First-principles data

formula; symmetry; case; lab value; method; remark; result
NiAs-type NiTe; P6_3/mmc; -; -; PBE; -; density of electronic states g(E) within roughly 0.4 eV on either side of the Fermi level 0.626 states/eV per atom
rock-salt YSb; Fm-3m; -; -; PBE; doubtful; density of electronic states g(E) within roughly 0.4 eV on either side of the Fermi level 0.157 states/eV per atom
Fe2Co; Fmmm; (100) surface, 4.2 Å film; -; PBEsol; -; vacuum work function 3.97 eV
bct Sn; I4/mmm; As substituting for Sn, 1 in 32; -; PBEsol; -; density of electronic states g(E) within roughly 0.4 eV on either side of the Fermi level 0.494 states/eV per atom
ferroelectric LiNbO3; R3c; (11-20) surface, 7.7 Å film; -; PBEsol; -; surface formation energy 1.23 J/m²
SnGeO4; P-42_1m; neutral H interstitial (H(i)), cell size N_atoms = 24; -; PBEsol; -; maximum host-atom displacement Δr_max 0.354 Å
PtSeTe; P3m1; two-dimensional (2D) nanosheet, layer number N = 1; -; r²SCAN+D3(BJ)-ATM; -; formation energy from the elements -0.32 eV atom⁻¹
Al2CoMn; P4/mmm; -; -; r²SCAN; doubtful; "density of electronic states g(E) within roughly 0.4 eV on either side of the Fermi level 0.461 states/eV per atom; spin polarization around the Fermi energy -49.58 %; maximum atom-resolved spin moment 2.783 μB"
Al2AsSb(11-20) surface; R3m; film 10.4 angstroms in thickness; -; WC; -; VBM depth below vacuum 4.88 eV
NiPbI4; C2/m; two-dimensional (2D) nanosheet, layer number N = 1; -; LDA; -; cleaving energy 0.14 J/m²
MoWN2(100) surface; Pnnm; film 4.9 angstroms in thickness; -; PBEsol; -; density of electronic states g(E) within roughly 0.2 eV on either side of the Fermi level 0.445 states/eV per atom
PtSnSe4; P2/m; two-dimensional (2D) nanosheet, 4-layer; -; LDA; -; VBM depth below vacuum 5.30 eV
HfZrCN; R3m; neutral C-site vacancy (V(C)), cell size N_atoms = 28; -; PBEsol; -; density of electronic states g(E) within roughly 0.4 eV on either side of the Fermi level 0.261 states/eV per atom
Ga3AlN4; Cm; -; -; r²SCAN; -; hole conductivity effective mass (directional harmonic mean) 0.559 mₑ
Mo6IrPt; Pm-3; Pb substituting for Pt, 1 in 4; -; MACE-MPA-0 (machine-learned potential); -; ΔE_sub 2.52 eV
chalcopyrite GaCuSe2(110) surface; -; film 5.9 angstroms in thickness; -; PBE; doubtful: it includes the strain energy of another functional's geometry; surface formation energy 0.30 J/m²
Ag2Sr; Imma; -; volume 25.57 Å³/atom (diffraction); PET-OMAD-S (machine-learned potential); -; atomic volume 24.5 Å³ per atom
InScN2(10-10) surface; R-3m; film 3.8 angstroms in thickness; -; LDA; -; electron affinity 4.02 eV
MgHgS2; P4/mmm; (110) surface, 13.6 Å film; -; LDA; -; vacuum work function 5.21 eV
PbGeC2; P3m1; neutral Pb-site vacancy (V(Pb)) (site 1 of 2), cell size N_atoms = 32; -; B3LYP; doubtful: a missing or small moment may come from starting with too little spin, or none; "theoretical gap between the highest occupied and lowest unoccupied levels 0.000 eV; net spin magnetic moment per cell 0.000 μB; maximum atom-resolved spin moment 0.000 μB"
Ge2Sb2Te5(010) surface; Cm; film 6.0 angstroms in thickness; -; PBEsol; -; electron affinity 3.94 eV
GeSb2S2Te2; R3m; two-dimensional (2D) nanosheet, layer number N = 1; -; HSE06; -; theoretical Eg (direct) 0.478 eV
Sn2Ge2SeTe3; Cm; -; -; LDA; doubtful: it includes the strain energy of another functional's geometry; formation energy from the elements -0.17 eV atom⁻¹
Nb2YLaO8; P2; -; -; HSE06@PBE; -; theoretical bandgap 5.35 eV